Calculations on Sr2ZrTiO6 (P4/mmm) with DFT (LDA) yield a heat of formation of -3.60 eV atom⁻¹.
Calculations on HfP (hafnium phosphide) (P6_3/mmc) with rSCAN yield a density of states within about 0.2 eV of the Fermi energy of 0.489 states/eV per atom and a mean magnitude of the group velocity on the Fermi surface of 4.737 10⁵ m/s.
Calculations on In6GaSbAs6 (R3m) with DFT-r2SCAN yield a unit cell dimension a of 4.324 Å, a unit cell dimension c of 74.10 Å, a ρ of 5.522 g/cm3, a mean nearest-neighbour distance of 2.619 Å, a shortest In–X distance (X in the first shell) of 2.645 Å and a distance from In to its farthest first-shell neighbor of 2.838 Å.
Calculations on GeSi3O8 (P-4) (+2% uniaxial strain along [100]) with DFT-PBEsol (remark: doubtful) yield an orientationally averaged effective hole mass (harmonic average) of 4.610 m0.
With DFT (LDA), we obtain for B2 ruthenium aluminide (Pm-3m) (on the lattice of RuGa) a bulk elastic modulus of 219 GPa. In the lab, unstrained RuAl (Pm-3m) shows a bulk modulus of 208 GPa (polycrystal, experimental column of Table 8).
Calculations on corundum-type Mg4Ta2O9 (P-3c1) with DFT-r2SCAN yield an electron band mass of 1.27 m0.
With DFT-PBEsol, we obtain for ordered W0.875Mo0.125 (Pm-3) a unit cell dimension a of 5.027 Å, a ρ of 18.07 g/cm3 and a mean nearest-neighbour distance of 2.588 Å.
With SevenNet-0 (machine-learned potential), we obtain for B2 NiAl (Pm-3m) (on the lattice of NiMn) (remark: without LO-TO splitting) a maximum zone-center phonon frequency (no LO-TO splitting) of 199 cm⁻¹.
Calculations on Re3Co3Pt2 (Amm2) with DFT (LDA) yield a density of states within about 0.2 eV of the Fermi energy of 1.016 states/eV per atom, a near-EF spin polarization of -11.00 % and a maximum local spin moment of 1.236 μB.
With SevenNet-0+D3(BJ) (machine-learned potential), we obtain for α-calcium fluoride (-1% biaxial strain in the (001) plane) (remark: without LO-TO splitting) a maximum zone-center phonon frequency (no LO-TO splitting) of 313 cm⁻¹. As measured, unstrained CaF2 (fluorite, Fm-3m) has a highest zone-centre phonon of 323 cm⁻¹ (single crystal, 300 K, Raman spectroscopy).
Calculations on ordered Si0.5Ge0.5 (R-3m) with DFT-r2SCAN yield a Voigt–Reuss–Hill shear modulus of 62.67 GPa, an E_Hill of 150.8 GPa, a C11 of 176.0 GPa, a C12 of 43.77 GPa and a C13 of 34.03 GPa.
With DFT (LDA), we obtain for Al3PAsSb (P3m1) a bulk elastic modulus of 70 GPa.
With DFT (LDA), we obtain for HfSnS2Se2 (P3m1) (-1.2% biaxial strain in the (0001) plane) a calculated minimum direct band gap of 1.016 eV.
With PBE+D3(BJ), we obtain for 1T-tin diselenide (at 2 GPa) a unit cell dimension a of 3.807 Å, a unit cell dimension c of 5.774 Å, a ρ of 6.338 g/cm3, a mean nearest-neighbour distance of 2.712 Å, a shortest Se–X distance (X in the first shell) of 2.712 Å and a distance from Se to its farthest first-shell neighbor of 2.712 Å. In the lab, SnSe2 (CdI2 type (C6), P-3m1) at ambient pressure shows a = 3.811 Å. In the lab, SnSe2 (trigonal, P-3m1) at ambient pressure shows a density of 6.01 g/cm³.
With PET-OMat-S (machine-learned potential), we obtain for Hf2ZrTiN4 (Cmmm) a heat of formation of -1.79 eV atom⁻¹.
With DFT-PBEsol, we obtain for LaYAl2O6 (R32) (-2% biaxial strain in the (10-10) plane) (remark: doubtful: the cells may differ in a second way, such as a distortion that only some of them made, so their differences needn't come from the stated change) an orientationally averaged effective hole mass (harmonic average) of 0.962 m0 and a strain-induced change in total energy of 10.39 meV atom⁻¹.